Si nitride Si-N bond cleavage by OH⁻ (Si(OH)3-NHSiH3 cluster, aqueous phase), associative attack at 1 molar etchant, with 3 more water molecules included explicitly; PBE0-D3(BJ)/SMD//B3LYP-D4 (remark: this method missed its lab check); Gibbs free energy of the reactant complex relative to the separated reactants at 25 °C -14.0 kJ mol⁻¹; Gibbs free energy of the first transition state (Si-O bond formation) relative to the separated reactants at 25 °C 41.3 kJ mol⁻¹; ΔG of the first intermediate (adduct) vs. separated reactants at 25 °C 17.5 kJ mol⁻¹; G(TS2) − G(separated reactants) for H transfer at 25 °C 45.8 kJ mol⁻¹; Gibbs free energy change from the separated reactants to the second intermediate, an adduct, at 25 °C 36.7 kJ mol⁻¹; free energy of the third transition state (Si-N bond breaking) with respect to the isolated reactants at 25 °C 36.9 kJ mol⁻¹
monoclinic (P21/c) Hf0.5Zr0.5O2 with Ce on 6.25% of the cation sites, clamped to the polar phase's (111) plane at +2% biaxial strain, in its own lowest orientation, one quasi-random Hf15Zr15Ce2O64 cell; r2SCAN+rVV10; average effective coordination number of Ce 6.6; average bond length of Ce 2.251 angstrom; average effective coordination number of Hf 6.7; average bond length of Hf 2.130 angstrom; average effective coordination number of Zr 6.7; average bond length of Zr 2.142 angstrom
interstitial H in amorphous InGaZnO4 of low density (4.75 g/cm³); DD-PBE0 + transition-state theory with r2SCAN prefactors (remark: a learned potential made the glass; the activation energy is too high, to judge by measurements); standard deviation over samples of the activation energy of the defect's diffusivity at charge +1, 100 to 400 °C 0.23 eV
amorphous In-Ga-Zn-O (In:Ga:Zn = 5:1:3), O atom (bonded to 2 In, 1 Ga and 1 Zn; 3.04 Å from the defect) at an O vacancy holding one H (charge +1; as H on metal; the missing O was bonded to 2 In and 2 Zn; nearest metals Zn at 1.7 Å, In at 2.5 Å, In at 2.7 Å, Zn at 2.8 Å and Ga at 3.1 Å); r²SCAN (remark: such values missed their lab check; a learned potential made the glass; includes a lasting rearrangement of the glass); ¹⁷O quadrupolar coupling constant C_Q -3.38 MHz; quadrupolar asymmetry parameter ηQ 0.61
Cu(111) (clean surface), reaction HfCp(NMe2)3 → C11H22HfN3* + H* (by C-H scission; HfCp(NMe2)3 = (cyclopentadienyl)tris(dimethylamido)hafnium) at a full inhibitor layer of iodoethane (bound by EtI → C2H5* + I*; 2.7 per nm²), A = 1.48 nm², P = 10 Pa; transition-state theory on optB88-vdW//r2SCAN+rVV10 (remark: not checked against measurements; an unconfirmed saddle; the inhibitors move aside, over an unknown barrier; with estimated vibrations); kB T² d ln k/dT for the reaction from the adsorbed state at 250 °C 0.73 eV; log10 of the first-order rate constant for reaction of the adsorbed species, in s⁻¹, at 250 °C 5.7; log10 of the fraction of impinging molecules that react at 250 °C -5.3
amorphous SiO2 with 4.1 OH per nm², reaction O-H* + HfCl4 → O-HfCl3* + HCl at a full inhibitor layer of butanoic acid (bound by nPrCOOH + OH* → C4H7O2* + H2O; 3.4 per nm²), less one molecule per cell,, 1.45 nm² cell; HSE06-D3(BJ)//r2SCAN+rVV10 (remark: not checked against measurements; one patch of a glass that a learned potential made; the separated products may be too high; the slab has a lower form); reaction energy between isolated reactants and isolated products -0.70 eV
sinoite (Si2N2O), V_N–V_Si complex, charge 0, spin 1/2, about C1 symmetry, nucleus: Si with 1 O at 1.63 Å and 3 N at 1.72 to 1.73 Å, 3.71 Å from the atom with the most spin; HSE06 (remark: the isotropic part lacks core polarization); isotropic part of the ²⁹Si hyperfine tensor 1.46 MHz; ²⁹Si anisotropic hyperfine parameter b (with A∥ = a + 2b) -0.26 MHz
gaseous IrCl(CO), name: carbonylchloroiridium; ωB97X-D3(BJ); Hirshfeld charge on Ir 0.33 e; Hirshfeld charge on Cl -0.31 e; sum of Hirshfeld atomic charges over the CO ligand -0.02 e; Hirshfeld atomic spin population of iridium 1.97; Hirshfeld atomic spin population of chlorine 0.02; Hirshfeld fragment spin population ρ_spin of the carbonyl ligand 0.01
α-Ta, Fuchs–Sondheimer p = 0, no grain-boundary scattering, averaged over orientations; PBEsol + a Boltzmann size-effect model; thin-film resistivity at 295 K and 5 nm thickness 16.1 micro-ohm cm; thin-film resistivity at 295 K and 10 nm thickness 14.0 micro-ohm cm; thin-film resistivity at 295 K and 20 nm thickness 13.0 micro-ohm cm; thin-film resistivity at 295 K and 50 nm thickness 12.5 micro-ohm cm
the reaction Ru(CH2C(CH)CH2)(CO)3* → Ru(CO)3* + CH2C(CH)CH2* on Al-terminated RuAl(100); RPBE//rev-vdW-DF2; activation energy from the adsorbed reactant 0.35 eV
tausonite (SrTiO3), point defect Sn_Ti; HSE06 (remark: this charge state isn't settled); dNN(Sn–O) at q = 0 2.02 angstrom; Sn off-site displacement, q = 0 0.00 angstrom
substitution of C3H4N2 for H2O in aqueous [Ni(H2O)6]²⁺ to form [Ni(C3H4N2)(H2O)5]²⁺, ligand, in any protonation state: imidazole; ωB97M-V/C-PCM//B3LYP-D4 with no outer waters (remark: the same calculation in ωB97M-V/SMD missed its lab check); common logarithm of the equilibrium binding constant at 25 °C 6.9
otherwise clean Si(001)-2×1, with one C atom as the first atom's partner in its dimer, reaction Cl* + H* → HCl(g) (recombinative desorption) at neighbouring atoms of two dimers in one row (Si-Cl and Si-H), 2.36 nm² cell; r2SCAN+rVV10 (remark: this method missed its lab check on barriers; no saddle was found); Ea from the start of the path 2.59 eV; overall reaction barrier, maximum energy rise from any state to a subsequent state, including product desorption 2.59 eV
gas-phase dissociative electron attachment e⁻ + In(OMe) → In⁻ + OCH3; ωB97M-V//ωB97X-D3(BJ) (remark: not checked against measurements; an atom's spin-orbit lowering may be too small); 0 K thermochemical limit for the reaction 3.11 eV
amorphous TiO2 with 4.1 OH per nm², reaction O-H* + RuCpEt(CO)2 → O-Ru(C5H5)(CO)2* + C2H6 (RuCpEt(CO)2 = dicarbonyl(cyclopentadienyl)(ethyl)ruthenium), 1.46 nm² cell; r2SCAN+rVV10 (remark: this method missed its lab check on barriers; one patch of a glass that a learned potential made); reaction barrier from the adsorbed state 1.13 eV; apparent activation energy relative to the separated reactants 0.16 eV
amorphous In-Zn-O with In:Zn = 1:1, O atom (neighbours In at 2.14 Å (which has 6 O), In at 2.16 Å (6 O), In at 2.17 Å (6 O); 3.02 Å from the defect) at interstitial H (charge -1; as H on metal; nearest metals Zn at 1.7 Å, In at 1.8 Å, In at 3.1 Å, Zn at 3.1 Å and In at 3.3 Å); r²SCAN (remark: not checked against measurements; a learned potential made the glass; usually not the lowest form at this charge; includes a lasting rearrangement of the glass; without the cell's charged background, about 0.2 eV higher per unit of positive charge; with the core hole its sign may differ); O 1s XPS binding energy shift (initial-state approximation) referenced to the mean of all O sites in the defect-free film -0.64 eV; initial-state contribution to the O 1s binding energy shift, referenced to the same atom with no defect present -0.66 eV
ZrSiO4 in I41/amd, point defect V_O, charge -1, spin 1/2, about Cs symmetry, nucleus: O with 1 Si at 1.63 Å and 2 Zr at 2.14 to 2.26 Å, 3.98 Å from the atom with the most spin, mean of 2 alike; PBEsol on HSE06 geometries (remark: the sign means little, as η is near 1); ¹⁷O CQ -2.42 MHz
amorphous HfO2 with 6.7 OH groups/nm², Cl atom (bonded to Zr; accepting 2 H bonds from O) of intact adsorbed ZrCl4, adsorbate coverage of 0.84 per nm²; PBEsol ΔSCF on r2SCAN+rVV10 geometries (remark: its lab check passed, but had no case like this; one small patch, and a learned potential made the glass; a bond of the surface opens); Cl 2p3/2 XPS peak position on a binding-energy scale zeroed at the adsorbate-free surface's vacuum level and calibrated with one measured line 203.46 eV
aqueous equilibrium [Cu(C3H2O4)(H2O)2]⁻ + C3H2O4²⁻ ⇌ [Cu(C3H2O4)2(H2O)]³⁻ + H2O, ligand, in any protonation state: malonate; r2SCAN-D4/SMD//B3LYP-D4 with no outer waters (remark: the same calculation in ωB97M-V/SMD missed its lab check; the method's mean absolute error on like measurements is 8.8 log units); common logarithm of the equilibrium binding constant at 25 °C 4.9
bilayer of H-MoSTe (Te-Mo-S from the bottom) on WSe2 sliding from AbA BaB to AbA CbC stacking, stacking written from the bottom layer up, anion sites capitalized, lattice mismatch fully accommodated by strain; LDA (remark: not checked against measurements; the LDA lacks long-range dispersion); layer-layer binding energy in the AbA BaB registry 14.62 meV Å⁻²
Cl at the Σ5 (210)[001] symmetric tilt grain boundary in fcc Rh, substituting for Rh, 6.19 solute atoms per nm²; r²SCAN (remark: the solute changed the boundary's structure; the solute may have parted the grains); nearest-neighbor Cl-Rh distance (shortest) 2.31 angstrom; Cl solute Bader net charge -0.47 e; additional expansion perpendicular to the boundary plane vs. the clean boundary 1.59 angstrom
L21 Ni2TaAl; RPBE (remark: the lattice has imaginary phonons at 295 K in one or more functionals); unit-cell edge length a 6.0291 angstrom [expt.: a = 5.96 Å]
amorphous In-Ga-O with In:Ga = 1:2, Ga atom (bonded to 4 O at 1.84 to 1.87 Å), non-defective cell, melt-quench realization 1; r²SCAN (remark: such values missed their lab check; a learned potential made the glass); gallium-71 quadrupolar coupling C_Q -19.1 MHz; quadrupolar asymmetry parameter ηQ 0.75
amorphous Ta2O5 with 4.7 OH/nm², reaction O-H* + Zr(NMe2)4 → O-Zr(NMe2)3* + HNMe2 (first ligand exchange), cell cross-section 1.27 nm² parallel to the surface; r2SCAN+rVV10 (remark: one patch of a glass that a learned potential made; other bonds change too); zero-point vibrational contribution to the energy of reaction, from isolated reactants to isolated products 0.05 eV
amorphous In-Ga-Zn-O (In:Ga:Zn = 1:2:1), O atom (bonded to 2 In and 2 Ga; 3.96 Å from the defect) at interstitial H (charge -1; as a hydroxyl; nearest metals Ga at 2.4 Å, In at 2.5 Å, Ga at 2.8 Å, Ga at 2.9 Å and In at 3.0 Å); LAK on r2SCAN geometries (remark: such values missed their lab check; a learned potential made the glass; it may ionize in a larger cell; metals trap two of the electrons, and in HSE06 such forms are almost never as stable as charge +1; includes a lasting rearrangement of the glass); ¹⁷O quadrupolar coupling constant C_Q 3.07 MHz
the hcp Ru(0001) / 7 C atoms per nm² / hcp Ru(0001) junction, listed from the bottom up, close-packed rows parallel; PBEsol (remark: the same calculation in r2SCAN missed its lab check; an idealized interface); work of separation W_sep at the weakest plane 5.20 J/m2
CuNbTe2 in P21/m, DFT-r2SCAN optimised structure, b0 < a0 < c0; r²SCAN; constant-mean-free-path ρλ (harmonic mean over the three principal axes) 40.6 ×10⁻¹⁶ Ω m²
the gas-phase dissociative ionization e⁻ + ZrCl2(NH2)2 → ZrCl2(NH2) + NH2⁺ + 2 e⁻; CCSD(T)//ωB97X-D3(BJ) (remark: not checked against measurements); 0 K thermochemical limit for the reaction 15.37 eV
O vacancy with added N near the amorphous SiO2/amorphous InGaZnO4 interface (model 2), distance from interface 1 into the amorphous InGaZnO4: 6.6 Å; TASK (remark: one site in one model; a metastable level in HSE06; the glass itself may hold the carrier; includes a wider rearrangement of the stack; an unsure charge correction; the same calculation in HSE06 missed its lab check); (+3/+2) charge transition level above the VBM of amorphous InGaZnO4 0.96 eV
N on O's site in a stack of amorphous SiO2 between W(110) electrodes with 1.8 more O per nm², 1.3 Å from the electrode's outer plane at interface 1, at a site bonded to 1 Si + 2 W, 8.8×10¹³ per cm²; HSE06 (remark: one site in one model; only its sign was checked against measurements); electron barrier shift (positive for an increase in effective work function) 0.00 eV
reaction NbCp(CO)4* → Nb(cyclo[CCHCHCHCH])(CO)4* + H* on Si-terminated NbSi2(10-12); RPBE//rev-vdW-DF2 (remark: this method puts whole depositions too far uphill; the surface itself rearranges); energy change of the surface reaction, each species adsorbed on its own 0.15 eV
polar orthorhombic (Pca21) ZrO2 with Y on 6.25% of the cation sites, Ti on 3.12% of the cation sites and compensating vacancies on 1.56% of the O sites, stress-free, one quasi-random Zr29Y2TiO63 cell; LDA (remark: not checked against measurements); direction-averaged optical permittivity 5.45